First-principles data

ZnGdCsTe3 (Cmcm) / HSE / theoretical band gap 1.98 eV; vs expt.: band gap 2.12 eV (orthorhombic, approximate)
AgNaCl4 (P2_1/c) / HSEsol / theoretical band gap 2.15 eV
MgTi2B2O (Cmmm) / GGA-PBE / theoretical band gap 0.00 eV
W2NbCuS6 (C2) / GGA-PBE / theoretical band gap 1.10 eV
scheelite-type ZnCaF4 / HSE / theoretical band gap 7.62 eV
Ba2TiO4 (barium orthotitanate) (Fddd) / HSE / theoretical band gap 5.16 eV
LuScB2O6 (R-3) / r²SCAN / theoretical band gap 5.03 eV
VLi2IO7 (P1) / r²SCAN+U / theoretical band gap 2.21 eV
Fe4KCsO7 (P6_3mc) / HSE / theoretical band gap 3.58 eV
Pb2OI2 (Ibam) / HSE / theoretical band gap 2.79 eV
BiAgP2Se6 (R3) / optB86b-vdW / theoretical band gap 1.29 eV; vs expt.: BiAgP2Se6 (R-3): band gap 1.6 eV (an indirect gap, at 20 K, by optical transmission, on a thin flake)
Li3Nd2LuSe2S4 (P-3m1) / HSE (remark: 4f levels left out) / theoretical band gap 2.22 eV